DFT results

r2SCAN gives orthorhombic ordered ZnS₀.₂Se₀.₄Te₀.₄ (No. 44) (under uniaxial strain of -0.8% in the [100] direction) an orientationally averaged effective hole mass (harmonic average) of 0.283 m_0, a strain energy per atom of 0.430 meV atom⁻¹ and a σ (uniaxial, tension positive) of -0.652 GPa.
PBEsol gives Cd4Mg3ZnTe8 (I-4m2) (at 1 GPa) an orientationally averaged effective hole mass (harmonic average) of 0.242 m_0.
GFN1-xTB (tight binding) gives 3C-SiC (F-43m) an orientationally averaged effective hole mass (harmonic average) of 0.725 m_0, a Voigt–Reuss–Hill shear modulus of 137.3 GPa, a modulus of elasticity (Hill average) of 336.7 GPa, an elastic modulus C11 of 330.1 GPa and an elastic modulus C12 of 141.9 GPa. As measured, it has a hole mass of 0.45 m_e (3C), a shear modulus of 186 GPa (β), a Young's modulus of 480 GPa (β, zincblende), a C11 of 390 GPa (cubic) and a C12 of 142 GPa (β, single crystal, 298 K).
LDA gives trigonal ordered Cd₀.₅Zn₀.₅Se₀.₅Te₀.₅ (No. 156) ((112̄0) biaxial strain, ε = +2.25%) an orientationally averaged effective hole mass (harmonic average) of 0.154 m_0, a strain energy per atom of 7.556 meV atom⁻¹ and an avg. in-plane stress (+ = tension) of 1.958 GPa.
PBE predicts that tetragonal ordered Ba₀.₅Sr₀.₅HfO₃ (No. 123) (at a pressure of 3 GPa) (remark: doubtful) has an orientationally averaged effective hole mass (harmonic average) of 1.256 m_0.
PBE gives rutile SnO₂ an orientationally averaged effective hole mass (harmonic average) of 1.467 m_0, a Voigt–Reuss–Hill shear modulus of 84.01 GPa, a modulus of elasticity (Hill average) of 216.6 GPa, an elastic modulus C11 of 208.8 GPa and an elastic modulus C12 of 139.8 GPa. In the lab, it shows a shear modulus of 101.67 GPa (rutile, 298 K, Hill average from single-crystal constants, ultrasonic pulse), a Young's modulus of 233 GPa, a C11 of 261.7 GPa (cassiterite (rutile structure), 298 K) and a C12 of 177.2 GPa (single crystal).
GLLB-SC gives Ga5AlP6 (P3m1) (+0.5% uniaxial strain along [1-100]) an orientationally averaged effective hole mass (harmonic average) of 0.308 m_0.
PBEsol predicts that an ultrathin sheet of Na1 Sb1 Se1 Te1 has an orientationally averaged effective hole mass (harmonic average) of 0.109 m_0.
PBE+D3(BJ) predicts that TiPtS4 (P2/m) (remark: doubtful: the gap is so narrow that the bands may be inverted) has an orientationally averaged effective hole mass (harmonic average) of 0.431 m_0.
PBEsol gives monoclinic ordered SrZr₀.₅Hf₀.₅O₃ (No. 8) (remark: doubtful) an orientationally averaged effective hole mass (harmonic average) of 1.322 m_0.
PBEsol predicts that KAsO2 (R-3m) (remark: doubtful) has an orientationally averaged effective hole mass (harmonic average) of 2.241 m_0.
vdW-DF-cx gives trigonal ordered In₀.₂₅Ga₀.₇₅S (No. 156) ((0001) biaxial strain, ε = -1%) an orientationally averaged effective hole mass (harmonic average) of 0.440 m_0.